Simulation summary

Formula; Space group; Case; Functional; Result; experiment
Ti3C2Ge; P63/mmc; -0.75% biaxial strain in the (0001) plane; PBEsol; "a-axis lattice constant 3.040 Å; c-axis length 17.80 Å; mass density 5.600 g/cc; mean nearest-neighbour (NN) spacing 2.193 Å; distance from carbon to the closest atom in its first coordination shell 2.066 Å; maximum first-shell C–neighbour separation r_max 2.168 Å"; unstrained Ti3C2Ge (P63/mmc): a = 3.07, c = 17.76 Å, density 5.55 g/cm³ (theoretical density from lattice parameters)
Cu3Ge; P-6m2; -0.75% biaxial strain in the (0001) plane; PBEsol; "a-axis lattice constant 2.671 Å; c-axis length 8.247 Å; mass density 8.582 g/cc; mean nearest-neighbour (NN) spacing 2.548 Å; distance from copper to the closest atom in its first coordination shell 2.522 Å; maximum first-shell Cu–neighbour separation r_max 2.671 Å"; -
Na2MoO4; Fd-3m; +0.75% biaxial strain in the (111) plane; PBE; "a-axis lattice constant 9.246 Å; mass density 3.461 g/cc; mean nearest-neighbour (NN) spacing 1.972 Å; distance from sodium to the closest atom in its first coordination shell 2.426 Å; maximum first-shell Na–neighbour separation r_max 2.447 Å; lattice strain Δd/d_0 of the (111) planes -0.556 %"; unstrained Na2MoO4 (Fd-3m): a = 9.109 Å (298 K, time-of-flight neutron powder diffraction), density 3.5 g/cm³
ordered Ge0.75Si0.25O2; Cmmm, no. 65; -; PBEsol; "a-axis lattice constant 6.162 Å; unit cell dimension b 6.185 Å; c-axis length 5.677 Å; mass density 5.740 g/cc; mean nearest-neighbour (NN) spacing 1.833 Å; distance from germanium to the closest atom in its first coordination shell 1.873 Å"; -
lithium tantalum niobium oxide (Li2TaNbO6); P4/m, no. 83; P = 3 GPa; PBE; "a-axis lattice constant 5.378 Å; c-axis length 3.923 Å; mass density 5.616 g/cc; mean nearest-neighbour (NN) spacing 2.052 Å; distance from lithium to the closest atom in its first coordination shell 2.371 Å; maximum first-shell Li–neighbour separation r_max 2.371 Å"; -
W2Mo2S3Te5; Pm, no. 6; under biaxial strain of -2.4% in the (001) plane; rev-vdW-DF2; "a-axis lattice constant 5.720 Å; unit cell dimension b 3.307 Å; c-axis length 13.75 Å; mass density 8.262 g/cc; mean nearest-neighbour (NN) spacing 2.588 Å; distance from tellurium to the closest atom in its first coordination shell 2.694 Å"; -
gallium lead silicide (Ga4PbSi); R3m, no. 160; -1% [0001] uniaxial strain; PBEsol; "a-axis lattice constant 3.911 Å; c-axis length 28.16 Å; mass density 6.866 g/cc; mean nearest-neighbour (NN) spacing 2.682 Å; distance from silicon to the closest atom in its first coordination shell 2.578 Å; maximum first-shell Si–neighbour separation r_max 2.667 Å"; -
ordered W0.75Mo0.25Si2; C2/m, no. 12; P = 5 GPa; PBEsol; "a-axis lattice constant 12.31 Å; unit cell dimension b 3.179 Å; c-axis length 8.406 Å; mass density 9.204 g/cc; mean nearest-neighbour (NN) spacing 2.583 Å; distance from tungsten to the closest atom in its first coordination shell 2.592 Å"; -
TiSTe; -; sheet; PBE; "a-axis lattice constant 3.595 Å; mean nearest-neighbour (NN) spacing 2.540 Å; thickness t measured between outermost atomic centres 3.113 Å; distance from titanium to the closest atom in its first coordination shell 2.404 Å; maximum first-shell Ti–neighbour separation r_max 2.404 Å"; -
VNbSe4; P-6m2; -0.8% biaxial strain in the (0001) plane; PBE+D3(BJ); "a-axis lattice constant 3.337 Å; c-axis length 12.42 Å; mass density 6.375 g/cc; mean nearest-neighbour (NN) spacing 2.534 Å; distance from niobium to the closest atom in its first coordination shell 2.576 Å; maximum first-shell Nb–neighbour separation r_max 2.576 Å"; -
ordered Hf0.875Zr0.125C; C2/m, no. 12; P = 2.5 GPa; PBE; "a-axis lattice constant 10.39 Å; unit cell dimension b 4.648 Å; c-axis length 9.297 Å; mass density 11.88 g/cc; mean nearest-neighbour (NN) spacing 2.320 Å; distance from zirconium to the closest atom in its first coordination shell 2.324 Å"; -
cadmium chloride (CdCl2); R-3m, no. 166; under biaxial strain of +1.5% in the (0001) plane; PBE+D3(BJ); "a-axis lattice constant 3.916 Å; c-axis length 17.20 Å; mass density 3.999 g/cc; mean nearest-neighbour (NN) spacing 2.666 Å; distance from chlorine to the closest atom in its first coordination shell 2.666 Å; maximum first-shell Cl–neighbour separation r_max 2.666 Å"; "unstrained CdCl2 (C19, R-3m): a = 3.844, c = 17.489 Å; unstrained CdCl2 (R-3m): density 4.05 g/cm³ (given as relative density)"
TiTaW2Mo4 intermetallic; R-3m, no. 166; -; PBEsol; "a-axis lattice constant 4.454 Å; c-axis length 21.83 Å; mass density 13.02 g/cc; mean nearest-neighbour (NN) spacing 2.712 Å; distance from tantalum to the closest atom in its first coordination shell 2.730 Å; maximum first-shell Ta–neighbour separation r_max 2.737 Å"; -
zirconium cobalt phosphide (ZrCoP); Pnma, no. 62; -; PBE; "a-axis lattice constant 6.337 Å; unit cell dimension b 3.697 Å; c-axis length 7.152 Å"; -
lithium strontium iridium oxide (LiSr3IrO6); R-3c, no. 167; under biaxial strain of +0.5% in the (0001) plane; PBEsol; "a-axis lattice constant 9.634 Å; c-axis length 11.05 Å; mass density 6.257 g/cc; mean nearest-neighbour (NN) spacing 2.138 Å; distance from lithium to the closest atom in its first coordination shell 2.246 Å; maximum first-shell Li–neighbour separation r_max 2.246 Å"; -
rhodochrosite (MnCO3); -; +0.5% [11-20] uniaxial strain; PBEsol; "a-axis lattice constant 4.746 Å; c-axis length 15.37 Å; mass density 3.808 g/cc; mean nearest-neighbour (NN) spacing 1.467 Å; distance from manganese to the closest atom in its first coordination shell 2.163 Å; maximum first-shell Mn–neighbour separation r_max 2.172 Å"; unstrained MnCO3 (rhodochrosite, R-3c): a = 4.78, c = 15.67 Å, density 3.6 g/cm³
cobalt niobium oxide (Co3Nb2O8); C2/c, no. 15; -; PBE+U; "a-axis lattice constant 9.044 Å; unit cell dimension b 8.490 Å; c-axis length 9.677 Å; lattice angle β of the conventional cell 116.0 deg"; -
Co3Cu4Al5 intermetallic; Cmm2, no. 35; -; PBEsol; "a-axis lattice constant 4.589 Å; unit cell dimension b 8.242 Å; c-axis length 8.110 Å; mass density 6.127 g/cc; mean nearest-neighbour (NN) spacing 2.342 Å"; -
Mo3ReS8; Imm2; -1.2% uniaxial strain along [100]; PBE+D3(BJ); "a-axis lattice constant 3.096 Å; unit cell dimension b 24.16 Å; c-axis length 5.466 Å; mass density 5.933 g/cc; mean nearest-neighbour (NN) spacing 2.389 Å; distance from molybdenum to the closest atom in its first coordination shell 2.391 Å"; -
Pt2Pd2GeSi3; Pm, no. 6; -; PBE; "a-axis lattice constant 5.693 Å; unit cell dimension b 3.588 Å; c-axis length 6.120 Å; mass density 10.10 g/cc; mean nearest-neighbour (NN) spacing 2.451 Å; lattice angle β of the conventional cell 90.07 deg"; -
ordered Ga0.4Al0.6P; I-4m2, no. 119; P = 6 GPa; PBE; "a-axis lattice constant 3.813 Å; c-axis length 26.89 Å; mass density 3.188 g/cc; mean nearest-neighbour (NN) spacing 2.332 Å; distance from aluminum to the closest atom in its first coordination shell 2.331 Å; maximum first-shell Al–neighbour separation r_max 2.334 Å"; -
Zr2Ag intermetallic; I4/mmm, no. 139; P = 4.5 GPa; PBEsol; "a-axis lattice constant 3.146 Å; c-axis length 11.99 Å; mass density 8.121 g/cc; mean nearest-neighbour (NN) spacing 2.955 Å; distance from zirconium to the closest atom in its first coordination shell 2.955 Å; maximum first-shell Zr–neighbour separation r_max 3.146 Å"; Zr2Ag (I4/mmm) at ambient pressure: a = 3.246, c = 12.004 Å (diffraction)
Al6P5As; P3m1, no. 156; P = 3 GPa; PBEsol; "a-axis lattice constant 3.848 Å; c-axis length 18.84 Å; mass density 2.691 g/cc; mean nearest-neighbour (NN) spacing 2.347 Å; distance from phosphorus to the closest atom in its first coordination shell 2.341 Å; maximum first-shell P–neighbour separation r_max 2.351 Å"; -
magnesium cadmium zinc selenide (Mg2CdZn3Se6); P3m1, no. 156; under biaxial strain of -1% in the (11-20) plane; PBEsol; "a-axis lattice constant 4.074 Å; c-axis length 20.05 Å; mass density 4.740 g/cc; mean nearest-neighbour (NN) spacing 2.474 Å; distance from zinc to the closest atom in its first coordination shell 2.428 Å; maximum first-shell Zn–neighbour separation r_max 2.481 Å"; -